{"compound": "monoclinic W2SSe2Te", "space_group": "No. 8", "method": "MACE-MPA-0+D3(BJ) (machine-learned potential)", "V/N [Å³/atom]": 21.2}
{"compound": "rhombohedral ordered Sn0.5Ge0.1Si0.4", "space_group": "No. 160", "system": "-1% (11-20) biaxial strain", "method": "PET-MAD-S 1.6 (machine-learned potential)", "V/N [Å³/atom]": 27.1}
{"compound": "tetragonal Hf3SrO6", "space_group": "No. 123", "system": "using the SrTi3O6 cell parameters", "method": "r²SCAN", "electronic DOS in a window of about ±0.2 eV centered on the Fermi energy [states/eV per atom]": 0.483}
{"compound": "brookite (TiO2)", "method": "PBEsol", "V/N [Å³/atom]": 10.7, "experimental value": "volume = 10.72 Å³/atom (diffraction)"}
{"compound": "GaAsSe2Te", "system": "sheet, on the lattice of ScAsSe2Te", "method": "PBE", "remark": "doubtful", "CBM depth below vacuum [eV]": 5.29}
{"compound": "hexagonal NiInO3", "space_group": "No. 194", "method": "PW91", "V/N [Å³/atom]": 11.5}
{"compound": "α-B", "space_group": "No. 166", "system": "ε_[1-100] = +3%, uniaxial", "method": "PBEsol", "remark": "without LO-TO splitting", "highest Γ-point phonon frequency [cm^-1]": 1168}
{"compound": "Ge2InGaTe5", "space_group": "P3m1", "method": "LDA", "ΔH_f [eV atom⁻¹]": -0.15}
{"compound": "HfTi4Se10", "space_group": "P-3m1", "system": "+0.75% biaxial strain in the (0001) plane", "method": "PBE+D3(BJ)", "lattice parameter along the a axis [angstrom]": 3.561, "c [angstrom]": 29.31, "calculated density [g/cm^3]": 5.984, "average nearest-neighbour interatomic distance [angstrom]": 2.573, "minimum first-shell distance around Hf [angstrom]": 2.638, "first-shell Hf bond distance (max.) [angstrom]": 2.638}
{"compound": "orthorhombic ordered Sc0.5In0.5N", "space_group": "No. 31", "system": "[001] axis strained by +2.4%, remaining dimensions unchanged", "method": "MACE-MPA-0 (machine-learned potential)", "E_strain [meV per atom]": 4.435, "uniaxial stress σ (positive in tension) [GPa]": 3.812}
{"compound": "rhombohedral ZnPbSe2", "space_group": "No. 166", "method": "revPBE+D3(BJ)", "remark": "doubtful", "electronic DOS in a window of about ±0.2 eV centered on the Fermi energy [states/eV per atom]": 0.047}
{"compound": "La2Pt3Pd3", "space_group": "P-4m2", "system": "-1% biaxial strain in the (100) plane", "method": "LDA", "remark": "doubtful", "electronic DOS in a window of about ±0.2 eV centered on the Fermi energy [states/eV per atom]": 0.457}